compound & symmetry & case & theory & remark & result & experiment \\
\hline
AgCuCoSn & Pmmm & +3% shear strain between [010] and [100] & PET-OMAD-S (machine-learned potential) & without LO-TO splitting & top zone-centre optical mode 226 cm⁻¹ & - \\
LiAcFeH6 & P3m1 & - & PET-OMat-S (machine-learned potential) & - & volume per atom 9.9 Å³ per atom & - \\
Rb2CaSe2O8 & R-3m & -2.25% biaxial strain in the (0001) plane, other dimensions held & DFT-PBEsol & - & E$_{strained}$ − E$_{unstrained}$ 6.350 meV per atom; mean in-plane stress (negative in compression) -2.711 GPa & - \\
ZrVMoGa4 & I-4m2 & - & MS0 & - & density of states within about 0.2 eV of the Fermi energy 0.506 states/eV per atom & - \\
Li$_3$NiH$_6$ & C2/m, monoclinic & - & PBEsol+DMFT & - & largest long-lived d-shell local moment in the paramagnetic state 0.088 μ_B; maximum equal-time d-shell moment 0.987 μ_B; quasiparticle mass renormalisation 1.110 & - \\
Al$_5$P$_2$As$_3$ & Imm2, orthorhombic & - & r2SCAN0 & - & computed bandgap 2.89 eV & - \\
Co2WAl3 & P-4m2 & - & AM05 & - & density of states within about 0.2 eV of the Fermi energy 0.940 states/eV per atom & - \\
Cs$_5$HF$_4$ & C2/m, monoclinic & - & DFT-PBEsol & - & volume per atom 26.9 Å³ per atom & - \\
Au$_3$Sn & I4/mmm, tetragonal & - & DFT-PBEsol & - & volume per atom 18.7 Å³ per atom & - \\
Nb$_5$CrMn$_4$ & P4/mmm, tetragonal & biaxial ε$_∥$ = -3%, (001) plane & PET-OMat-S (machine-learned potential) & - & volume per atom 14.0 Å³ per atom & - \\
CaRuPb$_2$O$_6$ & R$\bar{3}$, rhombohedral & - & r2SCAN+rVV10 & - & magnetic moment 0.20 μB/atom & - \\
PrCuO3 & R-3c & +1.12% shear strain between [11-20] and [0001] & DFT-PBEsol & - & density of states within about 0.2 eV of the Fermi energy 1.583 states/eV per atom; spin polarization near the Fermi level 75.09 %; highest spin magnetic moment among all atomic sites 1.504 μ_B; E$_{strained}$ − E$_{unstrained}$ 0.238 meV per atom; stress in shear 0.615 GPa & - \\
Ni$_3$CuAl$_2$ & P3m1, trigonal & biaxial ε$_∥$ = +2.4%, (11$\bar{2}$0) plane & DFT-r2SCAN & doubtful & E$_{strained}$ − E$_{unstrained}$ 12.53 meV per atom & - \\
Zr$_3$Ni$_4$ & I4/mmm, tetragonal & - & DFT-PBEsol & - & density of states within about 0.2 eV of the Fermi energy 0.803 states/eV per atom & - \\
PdCo$_2$Pt$_5$Ni$_2$ & P2/m, monoclinic & [100] axis strained by +2%, remaining dimensions unchanged & DFT-PBEsol & - & magnetic moment 0.71 μB/atom & - \\
β-PbO & Pbcm, orthorhombic & - & r2SCAN+rVV10 & - & volume per atom 19.2 Å³ per atom & volume 19.30 Å³/atom (diffraction) \\
Sc$_2$CrMnCSi$_2$ & Cm, monoclinic & Cm configuration, 33% heteroatomic pairs & v2-sregTM & - & magnetic moment 0.15 μB/atom & - \\
TaNb$_9$ & P4/mmm, tetragonal & biaxial ε$_∥$ = +1%, (001) plane & DFT-PBEsol & - & volume per atom 17.6 Å³ per atom & - \\
AuAg$_6$ & R$\bar{3}$m, rhombohedral & - & DFT-r2SCAN & - & lattice parameter a 4.626 Å; lattice parameter c 19.80 Å; density 11.46 g/cm^3; mean nearest-neighbour distance 2.822 Å; shortest Ag nearest-neighbour distance 2.815 Å; maximum distance from Ag to its first-shell neighbors 2.842 Å & - \\
V6NiBi2 & P-62m & - & DFT-PBEsol & without LO-TO splitting & top zone-centre optical mode 304 cm⁻¹ & - \\
C$_4$N$_5$S$_3$ & P$\bar{1}$, triclinic & under 4.5 GPa pressure & rVV10 & - & volume per atom 11.8 Å³ per atom & C4N5S3 (P21/c) at ambient pressure: volume 13.66 Å³/atom (293 K, diffraction) \\
In5N2As3 & R3m & - & PET-OMat-S (machine-learned potential) & - & elastic stiffness constant C$_{44}$ 23.63 GPa; Poisson's ratio (Voigt–Reuss–Hill average) 0.320; H$_V$ (empirical estimate) 3.781 GPa; polycrystalline P-wave velocity 4.044 km s⁻¹; v$_t$ (polycrystal) 2.081 km s⁻¹; elastic Debye temperature θ$_D$ 241.4 K & - \\
Cs$_2$NaZnF$_6$ & Fm$\bar{3}$m, cubic & - & PET-OMAD-S (machine-learned potential) & - & volume per atom 16.2 Å³ per atom & - \\
MnFe$_5$Ni$_2$ & P4/mmm, tetragonal & - & PET-OMat-S (machine-learned potential) & - & G$_H$ 36.41 GPa; E$_{VRH}$ 100.2 GPa; max. Γ phonon freq. (computed cell) 296.3 cm⁻¹; Poisson's ratio (Voigt–Reuss–Hill average) 0.377 & - \\